Computed values

| compound | space group | case | theory | remark | result | expt. |
|---|---|---|---|---|---|---|
| GaAl2N3 | I-4m2 | uniaxial strain ∥ [001]: -4.5% | PBE0 | - | calculated smallest direct gap 5.309 eV | GaAl2N3 (alloy, P63mc): band gap 4.87 eV (film, optical transmittance and reflectance) |
| SrGa4O7 | C2/c | - | HSE | - | calculated band gap 4.39 eV | - |
| ZrScRh10 | C2/m | - | LDA | - | density of states within about 0.4 eV of the Fermi level 1.103 states/eV per atom | - |
| Ti6NbMoC4 | R3m | - | GGA-PBEsol | - | formation energy -0.62 eV/atom | - |
| Sr2AuO2Br | R-3m | - | r²SCAN | doubtful | hole mass (harmonic mean over directions) 6.385 m_e | - |
| Sr2Au | Fm-3m | - | GGA-PBEsol | - | volume 35.7 Å³/atom | - |
| Sr2AgAs | Fm-3m | - | r²SCAN | - | density 5.286 g/cm³; mean distance to the nearest neighbour 3.318 Å; lattice constant a 7.663 Å; mean distance from the Sr site to its 8 nearest neighbours 3.318 Å | - |
| InZr4Cu | P4/mmm | - | HSE | - | volume 21.2 Å³/atom | - |